DFT results

PET-MAD-S 1.6 (machine-learned potential) gives CuTiHf (P4/nmm) a VRH shear modulus G of 57.20 GPa, a VRH Young's modulus of 146.9 GPa, an elastic modulus C$_{11}$ of 176.3 GPa, an elastic modulus C$_{12}$ of 70.45 GPa, an elastic modulus C$_{13}$ of 91.57 GPa and an elastic modulus C$_{33}$ of 160.4 GPa.
r2SCAN+SOC gives the (0001) facet of Ir$_{3}$Ti (P6$_{3}$/mmc) (8.8 Å thick film) a γ$_{surf}$ of 2.54 J/m^2.
HISS gives the (11-20) surface of Ti2PtNiAl2 (P-6m2) (4.3 Å film) a WF of 4.60 eV.
r²SCAN gives the Tl$_{\mathrm{Al}}$ defect in AlW$_{2}$V$_{3}$ (P4/mmm) (1 out of 4) an a of 3.135 Å, a cell length c of 8.978 Å, an average distance from the dopant site to its 14 nearest neighbors of 2.891 Å and a volume change per atom of 2.092 %.
r2SCAN+SOC predicts that C substituting for Si in Si (Ia-3) (1 in 64) (remark: doubtful: it includes the strain energy of another functional's geometry) has a ΔE$_{sub}$ of 1.52 eV.
PBEsol predicts that the (100) surface of Li3UO4 (I4/mmm) (4.4 Å film) has a γ$_{surf}$ of 0.63 J/m^2.
LDA predicts that the neutral V$_{\mathrm{Pt}}$ defect in Zn$_{3}$Pt (Pm$\bar{3}$m) (32-atom simulation cell) has an electronic density of states near the Fermi level (within about 0.4 eV) of 0.315 states/eV per atom.
PBEsol predicts that UCu2P2O10 (C2/m) has an a of 14.12 Å, a lattice parameter b of 5.775 Å and a cell length c of 5.040 Å. Measurements on it find a = 14.04, b = 5.76, c = 5.028 Å (on the paper's own axes).
LDA predicts that the (100) facet of Sc$_{5}$SbSe$_{5}$ (C2/m) (5.8 Å thick film) has a WF of 4.04 eV.
PBEsol gives the (100) facet of Ca$_{4}$SrS$_{5}$ (C2/m) (17.5 Å thick film) a calculated energy gap of 1.45 eV.
PBEsol gives the neutral S$_{\mathrm{C}}$ defect (next to 6 Zr) in ZrHfCS (P$\bar{3}$m1) (relative to the pure elements, supercell of 32 atoms) a ΔE$_{f}$ of 0.14 eV.
BEEF-vdW gives Al$_{2}$Ti$_{6}$PN (C2/m) an electronic density of states near the Fermi level (within about 0.4 eV) of 0.721 states/eV per atom and a ΔE$_{mix}$ vs. Cmcm Ti$_{3}$AlN and Cmcm Ti$_{3}$AlP of 17.29 meV/atom.
PBEsol gives the (101) facet of PbAgSeF (P4/nmm) (11.2 Å thick film) an IP of 5.01 eV.
PBEsol predicts that the Cu$_{\mathrm{Ni}}$ defect in Ni$_{3}$NbSe$_{4}$ (P$\bar{4}$3m) (1 out of 12) (remark: doubtful: the moment doesn't fit the electron count, so bands are partly filled on this k-mesh) has an electronic density of states near the Fermi level (within about 0.4 eV) of 0.837 states/eV per atom, a spin polarisation in the vicinity of the Fermi level of -3.10 %, a total spin magnetic moment of the cell of 2.244 μ_B and a max. atomic spin moment m$_{s}$ of 0.157 μ_B.
PBEsol predicts that SrPt3Ga4 (P4/mmm) has a bulk modulus B of 112 GPa.
r²SCAN predicts that the neutral V$_{\mathrm{Mo}}$ defect (site 2 of 2) in Mo$_{3}$Rb$_{2}$As$_{3}$ (P$\bar{6}$m2) (32-atom simulation cell) has an electronic density of states near the Fermi level (within about 0.4 eV) of 0.430 states/eV per atom.
MACE-MPA-0 (machine-learned potential) gives In$_{5}$AgNi$_{2}$Pd$_{2}$ (P3m1) a volume of 19.2 Å^3/atom.
r2SCAN+rVV10 gives the (11$\bar{2}$0) facet of CoLiNa$_{2}$H$_{6}$ (P$\bar{3}$m1) (10.0 Å thick film) a γ$_{surf}$ of 0.53 J/m^2.
r²SCAN predicts that the Ge$_{\mathrm{Sb}}$ defect (next to 4 In) in AlIn$_{3}$As$_{2}$Sb$_{2}$ (Pmm2) (1 out of 8) has an a of 4.325 Å, a lattice parameter b of 4.400 Å, a cell length c of 12.52 Å, an average distance from the dopant site to its 4 nearest neighbors of 2.612 Å and a volume change per atom of -1.341 %.
MACE-MPA-0 (machine-learned potential) predicts that a neutral Sb vacancy (5-fold site) in Ca2Rh4InSb3 (P-4m2) (30-atom cell, from the pure elements) has a ΔE$_{f}$ of 3.29 eV.
HSE06 gives the neutral V$_{\mathrm{O}}$ defect (site 1 of 3) in CrYO$_{4}$F (C2/m) (28-atom simulation cell) a mean outward displacement of first-shell atoms from the defect site of 0.309 Å and a maximum displacement of a host atom from its unrelaxed position of 0.320 Å.
HSE06 predicts that the Sn$_{\mathrm{V}}$ defect in V$_{2}$Co$_{2}$MgO$_{8}$ (C2/m) (1 out of 4) (remark: doubtful) has a calculated largest E$_{g}$ near the Fermi energy of 1.354 eV.
PBEsol gives half-Heusler SnIrMn a bulk modulus B of 135 GPa.
LDA gives the Mo$_{\mathrm{Si}}$ defect in sinoite (disilicon dinitride oxide) (1 out of 24) a calculated energy gap between occupied and unoccupied states of 0.654 eV.
PBEsol gives La2YSc (R3m) a bulk modulus B of 36 GPa.
PBEsol gives the neutral Ta$_{\mathrm{Rh}}$ defect in Rh$_{2}$V$_{5}$Ta (P$\bar{4}$m2) (relative to the pure elements, supercell of 32 atoms) a ΔE$_{f}$ of 1.64 eV.
HSE06 gives the (11-20) surface of MgCdZn2Te4 (P3m1) (4.4 Å film) a calculated energy gap of 3.41 eV.
r²SCAN predicts that the neutral Zn$_{\mathrm{N}}$ defect in ZnSc$_{3}$N (Imma) (relative to the pure elements, supercell of 30 atoms) has a ΔE$_{f}$ of 8.38 eV.
HSEsol predicts that InAuNiRh (F$\bar{4}$3m) has an electronic density of states near the Fermi level (within about 0.4 eV) of 0.273 states/eV per atom.
r²SCAN gives a neutral O vacancy (next to 3 Al and 1 Cu) in CuInAl4O8 (F-43m) (28-atom cell) a mean outward displacement of first-shell atoms from the defect site of -0.188 Å and a maximum displacement of a host atom from its unrelaxed position of 0.759 Å.
PET-OMat-S (machine-learned potential) gives the (11$\bar{2}$0) facet of AlAg$_{3}$ (P$\bar{6}$m2) (4.3 Å thick film) a γ$_{surf}$ of 0.93 J/m^2.
HSEsol predicts that the (11$\bar{2}$0) facet of PbZr$_{2}$C MAX phase (5.1 Å thick film) has a calculated energy gap of 0.00 eV.